First-principles data

* CaVSiO₄ (Imma): r2SCAN+U V/N 11.0 Å^3/atom
* Tl3SbTeSe2 (P212121): r2SCAN+rVV10 modulus of rigidity (G) 10 GPa, Young's modulus E 26 GPa
* RbCu(SO₄)₂ (P321): DFT (r2SCAN) V/N 14.2 Å^3/atom
* K3W4O13 (I4/mmm): r2SCAN+U ΔHf -2.23 eV/atom
* Hg3AsO4 (P21/c): r2SCAN+rVV10 V/N 16.7 Å^3/atom [experiment: volume = 16.99 Å³/atom (diffraction)]
* Co(IO3)3 (R-3): r2SCAN+rVV10 ΔHf -0.36 eV/atom
* Mn₃GaN (manganese gallium nitride) (Pm3̄m): DFT (r2SCAN) density 6.51 g/cm3, cohesive energy Ec 3.87 eV/atom, density of states at the Fermi energy 0.53 per eV per atom
* LiPt6Be (R-3): DFT (r2SCAN) incompressibility 191 GPa